Computed values

## monoclinic C4 Ca1 N4 S4 Sn1 (space group #5)
DFT-r2SCAN results
electron effective mass: 0.79 m_e

## orthorhombic Cd3 O4 Zn1 (space group #47)
DFT-r2SCAN results
lowest zone-centre optic mode frequency (negative when imaginary): -112.7 cm⁻¹

## triclinic zinc monoarsenide (space group #2), on the lattice of ZnP
DFT-r2SCAN results
calculated band gap E_g: 0.0 eV
expt.: unstrained ZnAs (Pbca): band gap 0.9 eV (diffuse reflectance)

## GaB3Sb2As2 (space group Cm)
PET-OMAD-S (machine-learned potential) results
polycrystalline shear modulus in the Voigt-Reuss-Hill approximation: 63.63 GPa
Young's modulus (Voigt–Reuss–Hill average): 156.1 GPa
ν (Hill average): 0.227
calculated Vickers hardness (empirical relation): 9.608 GPa
longitudinal sound velocity v_l (polycrystalline): 5.566 km s⁻¹
transverse acoustic velocity v_T in polycrystalline form: 3.308 km s⁻¹

## hexagonal Al1 Mg1 Zn1 (space group #189)
revTPSS results
cell volume per atom: 17 Å3/atom

## rhombohedral As3 Ga1 In4 P2 (space group #160), at 1 GPa
GFN1-xTB (tight binding) results
lowest zone-centre optic mode frequency (negative when imaginary): 11.05 cm⁻¹

## orthorhombic Ag1 Al2 Ca1 Zn1 (space group #44), on the lattice of SrAgZnAl2
BEEF-vdW results
calculated band gap E_g: 0.0 eV

## rhombohedral Be1 S3 Te2 Zn4 (space group #160)
DFT-HSE06 results
enthalpy of formation: -0.7 eV atom⁻¹

## tetragonal Mg1 N2 Ta1 (space group #123)
PET-OMat-S (machine-learned potential) results
enthalpy of formation: -1.1 eV atom⁻¹

## orthorhombic Ba3 O7 Ti2 (space group #42), -0.75% uniaxial strain along [010]
DFT-PBEsol results
cell volume per atom: 14 Å3/atom

## trigonal C4 Hf2 Si1 Ti1 (space group #156), at 8 GPa
DFT-r2SCAN results
cell volume per atom: 13 Å3/atom

## trigonal Bi6 Ga5 In1 (space group #156), -3% biaxial strain in the (0001) plane
DFT-r2SCAN results
strain component in the direction normal to (0001): 2.147 %

## monoclinic sodium sulfhydrate (space group #11)
PET-OMat-S (machine-learned potential) results
enthalpy of formation: -0.7 eV atom⁻¹
expt.: NaHS (R-3m): formation enthalpy -56.76 kcal/mol

## tetragonal Pt2 Sr1 Ti2 (space group #139), on the lattice of SrZr2Pt2
DFT-r2SCAN results
phonon-limited basal-plane resistivity at 300 K: 26.20 μΩ·cm
ρ_c (phonon-limited, 300 K): 51.38 μΩ·cm
total EPC strength λ: 0.285
electron mean free path (EMFP) at 300 K: 7.010 nm

## Ca2AuAg (space group P4/mmm)
r²SCAN+SOC results
enthalpy of formation: -0.6 eV atom⁻¹

## tetragonal Ga3 In1 Sb4 (space group #115)
DFT-r2SCAN results
cell volume per atom: 30 Å3/atom

## tetragonal Ag1 Ba2 Ca1 Sr1 (space group #123)
DFT-r2SCAN results
resistivity ρ at 300 K: 44 μΩ·cm

## Hf3ZrCN3 (space group Pm-3m)
PET-OMat-S (machine-learned potential) results
polycrystalline shear modulus in the Voigt-Reuss-Hill approximation: 155.9 GPa
Young's modulus (Voigt–Reuss–Hill average): 386.6 GPa
elastic stiffness constant C11: 518.5 GPa
elastic stiffness constant C12: 112.1 GPa
elastic stiffness constant C44: 130.5 GPa
ν (Hill average): 0.240

## Rb2SeCl6 (space group Fm-3m)
DFT-PBEsol results
remark: without LO-TO splitting
maximum zone-center phonon frequency (no LO-TO splitting): 284 cm⁻¹

## monoclinic Al1 La2 Lu1 O6 (space group #14), on the lattice of La2LuScO6
DFT-r2SCAN results
static k value: 38

## cubic Bi1 Cs1 K2 (space group #225)
DFT-PBEsol results
ν (Hill average): 0.228
longitudinal sound velocity v_l (polycrystalline): 2.355 km s⁻¹
transverse acoustic velocity v_T in polycrystalline form: 1.398 km s⁻¹
Debye temperature from elastic constants: 133.4 K

## ScTiN2 (space group R-3m)
PET-MAD-S 1.6 (machine-learned potential) results
cell volume per atom: 10 Å3/atom

## tetragonal Al4 Pt5 W1 (space group #123)
OFR2 results
density of states within about 0.2 eV of the Fermi energy: 0.523 states/eV per atom

## orthorhombic Al1 Ga2 Mo3 Sb3 (space group #42)
MACE-MPA-0 (machine-learned potential) results
enthalpy of formation: 0.0 eV atom⁻¹